Computed values

Task: estimate the r2SCAN+rVV10 result for SiP<sub>2</sub>N<sub>4</sub>S in #147.
Answer: total magnetic moment per atom 0.00 μB/atom

Task: estimate the r2SCAN meta-GGA result for Ag<sub>4</sub>RuO<sub>5</sub> (silver ruthenium oxide) in #2.
Answer: formation energy -0.46 eV atom⁻¹

Task: estimate the r2SCAN+rVV10 result for ScAl4Bi4 in Pm.
Answer: formation energy -0.14 eV atom⁻¹

Q: What does r2SCAN meta-GGA give for ordered CaSn<sub>0.5</sub>Si<sub>0.5</sub>Te<sub>3</sub> in #2?
A: The formation energy is -0.82 eV atom⁻¹.

Task: estimate the r2SCAN+U result for Li<sub>5</sub>CoO<sub>4</sub> (lithium cobalt oxide) in #41.
Answer: rigidity modulus 54 GPa and modulus of elasticity 134 GPa

Task: estimate the r2SCAN meta-GGA result for Sc<sub>2</sub>WN<sub>4</sub> (scandium tungsten nitride) in #13.
Answer: total magnetic moment per atom 0.00 μB/atom

Task: estimate the r2SCAN meta-GGA result for V5O12 in I-4 (remark: the magnetic order is undecided).
Answer: largest local moment 0.21 μB, magnetisation μ<sub>0M</sub> 0.06 T, modulus of the electron spin polarization P(E<sub>F</sub>) 94 % and magnetic energy difference ΔE = E<sub>other</sub> − E<sub>FM</sub> (lowest-energy other order) -1 meV per magnetic atom

Q: What does r2SCAN meta-GGA give for SrZr<sub>2</sub>N<sub>2</sub>S<sub>2</sub> in #166?
A: The volume is 17.4 Å³ per atom.

Q: What does AFQMC on cohesion (against r2SCAN) give for ordered Mg<sub>0.75</sub>Zn<sub>0.25</sub>O in #139?
A: The AFQMC correction to E<sub>coh</sub> is -0.05 eV atom⁻¹.

Task: estimate the r2SCAN+rVV10 fit to orders, Monte Carlo result for CrTeI in #109.
Answer: T<sub>C</sub> from J<sub>ij</sub> fitted to energies of spin configurations 278 K

Task: estimate the r2SCAN meta-GGA result for Zn<sub>3</sub>(PO<sub>4</sub>)<sub>2</sub> in #14.
Answer: volume 11.1 Å³ per atom
As measured, Zn3(PO4)2 (C2/c) has a volume of 12.80 Å³/atom (diffraction).

Q: What does r2SCAN meta-GGA give for Na<sub>4</sub>Mn<sub>2</sub>Sc<sub>3</sub>RhS<sub>10</sub> in #156?
A: The theoretical band-gap energy is 1.43 eV.